DFT results

Task: estimate the r2SCAN meta-GGA result for Zr₂Cu₂Zn (P4/mbm, No. 127).
Answer: R(450 nm) 53 %, R(550 nm) 54 %, R(633 nm) 55 % and R(650 nm) 55 %

Task: estimate the r²SCAN+rVV10 result for ordered SnSe₀.₂₅S₀.₇₅ (Pmn2₁, No. 31).
Answer: density-of-states mass md* for holes 1.2 m_e, Nv at 300 K 3.4e+19 cm⁻³ and VB1–VB2 splitting 0.21 eV

Task: estimate the r²SCAN+rVV10 result for Ba4As2ICl (P2/m).
Answer: VB1–VB2 splitting 0.02 eV

Task: estimate the r2SCAN meta-GGA result for Ba₃Er₂O₅Cl₂ (I4/mmm, No. 139).
Answer: Pugh's ratio B/G 1.99, vl 4.44 km/s, transverse sound velocity 2.44 km/s, average sound velocity 2.72 km/s, T_Debye 298 K and minimum lattice thermal conductivity 0.71 W/(m K)

Q: What does r2SCAN meta-GGA give for SrTiAsO (P6₃mc, No. 186)?
A: The electric field gradient Vzz at O is -1.93 ×10²¹ V/m², the asymmetry parameter of the electric field gradient at O is 0.08, the O NQCC (absolute value) is 1.19 MHz and the max. NQR freq. (O) is 0.358 MHz.

Task: estimate the r2SCAN meta-GGA result for Y₂Ru₂Ga (Immm, No. 71).
Answer: avg. Im ε_inter for λ from 800 to 2500 nm 35

Task: estimate the r2SCAN meta-GGA result for Tl5BiF8 (R-3m).
Answer: avg. Bader charge (Tl) 0.85 e, avg. Bader charge (Bi) 2.21 e and avg. Bader charge (F) -0.81 e

Task: estimate the r2SCAN meta-GGA result for La₂PdAl₆Si₄ (R-3m, No. 166).
Answer: avg. Im ε_inter for λ from 800 to 2500 nm 19

Q: What does r2SCAN meta-GGA give for Sc₂CoCuC (P4/mmm, No. 123)?
A: The NN Co–C separation is 1.78 Å, the NN Sc–C separation is 2.27 Å and the NN Sc–Cu separation is 2.88 Å.

Q: What does r2SCAN meta-GGA give for Al₂O₃ (Pm, No. 6)?
A: The V/N is 11.1 Å³ per atom.
When Al2O3 (R-3c) is measured, the volume is 8.50 Å³/atom (diffraction).

Q: What does r2SCAN meta-GGA give for 119Sn Mössbauer spectroscopy of CaRh₂GaSn (P4/nmm, No. 129)?
A: The δ(Sn) relative to CaSnO₃ or SnO₂ is 1.69 mm/s, the Mössbauer quadrupole splitting of tin is 0.62 mm/s, the electric field gradient Vzz at Sn is -7.53 ×10²¹ V/m² and the asymmetry parameter of the electric field gradient at Sn is 0.00.

Q: What does r²SCAN+rVV10 give for Ba₂NiPt (R3m, No. 160)?
A: The elastic tensor component C11 is 67.3 GPa, the elastic tensor component C12 is 29.9 GPa, the elastic tensor component C13 is 7.0 GPa, the elastic tensor component C33 is 28.6 GPa, the elastic tensor component C44 is 0.8 GPa and the elastic tensor component C14 is 0.7 GPa.